First-principles data

| crystal | symmetry | method | result | measured |
|---|---|---|---|---|
| HgIBr | Pmmn | HSE06 | calculated min. direct gap 2.00 eV | HgIBr (alloy, Cmc21): band gap 2.7 eV (approximate absorption edge from UV-vis diffuse reflectance) |
| Sr2Ta2O7 | Cmc21 | HSE06 | calculated min. direct gap 4.49 eV | Sr2Ta2O7 (Cmcm): band gap 4.5 eV |
| LaBeGeH | P3m1, trigonal | HSE06 | calculated min. direct gap 1.37 eV; ρ 5.84 g cm⁻³; E_compound − E_competing phases -100 meV/atom | - |
| InGa3Se4 | Pm, monoclinic | HSE06 | calculated min. direct gap 1.60 eV | - |
| KNaAu2H6 | I-4m2, tetragonal | HSE06 | calculated min. direct gap 1.73 eV | - |
| SiCH2Br2 | Ama2, orthorhombic | HSE06 | calculated min. direct gap 5.36 eV | - |
| Cu4Cd3WS8 | I-4m2, tetragonal | HSE06 | calculated min. direct gap 1.50 eV | - |
| BaBeS2 | I-42d, tetragonal | HSE06 | calculated min. direct gap 3.08 eV | - |
| Ge3TeI2Br2 | C2, monoclinic | HSE06 | calculated min. direct gap 1.92 eV | - |
| Tl2CdZrS4 | C2/c, monoclinic | HSE06 | calculated min. direct gap 1.47 eV | - |
| LiNb3I8 | P3m1, trigonal | HSE06 | calculated min. direct gap 1.57 eV | - |
| NaY(CN2)2 | R-3m | PBEsol | calculated min. direct gap 2.99 eV | - |
| Mg2SbI | P-3m1, trigonal | HSE06 | calculated min. direct gap 2.40 eV | - |
| potassium tetraiodopalladate | P4/mmm, tetragonal | HSE06 | calculated min. direct gap 1.92 eV | - |
| potassium nitrate | Pmmn, orthorhombic | HSE06 | calculated min. direct gap 5.33 eV | - |
| LiTl2YF6 | Fm-3m | HSE06 | calculated min. direct gap 5.65 eV; ρ 6.40 g cm⁻³; E_compound − E_competing phases 51 meV/atom | - |
| rubidium astatide | Fm-3m, cubic | HSE06 | calculated min. direct gap 3.95 eV | - |
| K3RhH4F10 | P-1, triclinic | HSE06 | calculated min. direct gap 4.53 eV | - |
| NaGeSbTe3 | P3m1, trigonal | HSE06 | calculated min. direct gap 1.36 eV | - |
| TiReO5(CN) | Cm, monoclinic | r2SCAN+rVV10 | calculated min. direct gap 2.05 eV | - |
| NaAg2YCl6 | R-3 | r2SCAN+rVV10 | calculated min. direct gap 3.78 eV | - |
| Rb2KTlCl4 | R3m | HSE06 | calculated min. direct gap 5.66 eV | - |
| potassium sulfite | P-3m1, trigonal | HSE06 | calculated min. direct gap 6.61 eV | - |
| Rb2ZnSiTe4 | I-42m | HSE06 | calculated min. direct gap 2.07 eV | - |
| RbAuO2 | Cmcm | HSE06 | calculated min. direct gap 3.86 eV; ρ 5.90 g cm⁻³; E_compound − E_competing phases -113 meV/atom | density 6.2 g/cm³ (KCuO2 type, X-ray diffraction) |
| K2BaCr2O8 | R-3m, rhombohedral | r2SCAN | calculated min. direct gap 3.39 eV | - |
| strontium thiogallate | Cccm, orthorhombic | HSE06 | calculated min. direct gap 3.94 eV | - |
| K3Nb2V3O14 | P31m, trigonal | r2SCAN | calculated min. direct gap 2.34 eV | - |
| AgMgScCl6 | P312, trigonal | r2SCAN+rVV10 | calculated min. direct gap 3.06 eV | - |
| Ba3Bi2ZrO9 | P3c1, trigonal | HSE06 | calculated min. direct gap 1.48 eV; calculated band gap including spin-orbit coupling 1.29 eV | - |
| CsLi(N3)2 | Cmcm, orthorhombic | HSE06 | calculated min. direct gap 5.07 eV | - |
| montroydite (mercury(II) oxide) | - | r2SCAN+D4 | calculated min. direct gap 1.94 eV | - |